Calculated properties

| formula | space group | case | measured | theory | remark | result |
|---|---|---|---|---|---|---|
| Rb5AuO2Te | P4/mmm, No. 123 | - | - | DFT (r2SCAN) | - | density 4.248 g/cm³; mean distance to the nearest neighbour 2.662 Å; lattice constant a 5.674 Å; lattice constant c 9.517 Å; mean distance from the Rb site to its 2 nearest neighbours 2.827 Å |
| vanadium tantalum niobium carbide (VTa2NbC4) | P4/mmm, No. 123 | - | - | SevenNet-l3i5 (machine-learned potential) | - | formation energy -0.5 eV per atom |
| rhodium aluminum fluoride (RhAlF6) | R-3, No. 148 | - | - | HISS | - | volume 12 Å³ per atom |
| Sr6Te2S3Se | C2, No. 5 | - | - | DFT (r2SCAN) | - | calculated band gap 2.3 eV |
| Hf2Nb2CN3 | Pmm2 | - | - | WC | - | density of states within about 0.2 eV of the Fermi level 0.326 states/eV per atom |
| MnRh2Al | Fm-3m | - | - | DFT-PBEsol | without LO-TO splitting | highest zone-center phonon frequency 308 cm⁻¹ |
| Re-In-Al compound ReInAl2 | I4/mmm, No. 139 | on the lattice of MnInAl2 | - | DFT-PBEsol | - | mean distance to the nearest neighbour 2.759 Å; mean distance from the Re site to its 12 nearest neighbours 2.807 Å |
| SbRh3 | Pm-3m, No. 221 | - | - | DFT-PBEsol | - | lowest optical phonon at the zone centre (negative if imaginary) 129.1 cm⁻¹ |
| HfNb5 | C2/m | on the lattice of TiNb5 | - | DFT (r2SCAN) | - | mean distance to the nearest neighbour 2.795 Å; mean distance from the Hf site to its 14 nearest neighbours 3.038 Å |
| MgTe | R-3m | -1% uniaxial strain along [11-20] | unstrained MgTe (P63mc): volume 32.42 Å³/atom (diffraction) | rev-vdW-DF2 | - | volume 33 Å³ per atom |
| GaAl3N2Sb2 | Cmm2, No. 35 | - | - | MACE-MPA-0 (machine-learned potential) | - | formation energy -0.4 eV per atom |
| Ru-Pt-Al compound Ru2PtAl3 | P4/mmm, No. 123 | - | - | PET-OMat-S (machine-learned potential) | - | volume 14 Å³ per atom |